First-principles data

We ran HSE06 on Al3NbO6 [R3m, #160] and found that its calculated smallest direct band-gap energy Eg,dir is 2.79 eV.
In the lab, NaCuHfSe3 (P21/m) shows a band gap of 1.3 eV (powder, diffuse reflectance). When NaCuHfSe3 [Cmcm] is calculated with HSE06, the calculated smallest direct band-gap energy Eg,dir is 1.09 eV.
When NaBeN [P-6m2, #187] is calculated with HSE06, the calculated smallest direct band-gap energy Eg,dir is 2.19 eV.
When Pb2OF2 [P4_2/mcm, #132] is calculated with HSE06, the calculated smallest direct band-gap energy Eg,dir is 3.95 eV.
When CsNbF6 [R-3] is calculated with HSE06, the calculated smallest direct band-gap energy Eg,dir is 7.69 eV.
We ran HSE06+D3 on MoSeS [P-6m2] and found that its calculated smallest direct band-gap energy Eg,dir is 1.29 eV, its mass density is 6.41 g/cm^3 and its E_hull (compound itself excluded from the hull) is 22 meV atom⁻¹.
We ran r2SCAN on K4P2S6 [C2/m, #12] and found that its calculated smallest direct band-gap energy Eg,dir is 2.97 eV.
We ran HSE06 on BaCaO2 [R-3m, #166] and found that its calculated smallest direct band-gap energy Eg,dir is 3.96 eV.